Experimentally, InGaP2 (alloy, F-43m) has a band gap of 1.9 eV (295 K). With DFT-HSE06, we obtain for InGaP2 (space group R3m) a calculated direct band gap of 1.593 eV.

Calculations on trigonal Ti₂SnS₂Se₄ (space group P3m1) (on the lattice of Hf2SnS2Se4) with HSE06+D3(BJ) yield a calculated direct band gap of 0.780 eV.

Calculations on rhombohedral Li₃AgCl₄ (space group R3m) with r2SCAN50+SOC yield a calculated direct band gap of 7.182 eV.

Calculations on rhombohedral Ga₂PbBr₆ (space group R3) with rVV10 yield a calculated direct band gap of 2.069 eV.

Calculations on triclinic CdZnPb₂SbP₃ (space group P1) (at 8 GPa) with DFT-HSE06 yield a calculated direct band gap of 0.388 eV.

With DFT (LDA), we obtain for monoclinic MgCd₃SeTe₂S (space group Pm) a calculated direct band gap of 0.251 eV.

With mBEEF, we obtain for trigonal HfZr₂SSe₅ (space group P3m1) a calculated direct band gap of 1.492 eV.

Calculations on orthorhombic SO₂Cl₂ (space group Fdd2) (at 4 GPa) with HSE06+D3 (remark: doubtful: it relaxed to a cell whose proportions differ from the given one's by over 8%) yield a calculated direct band gap of 5.928 eV.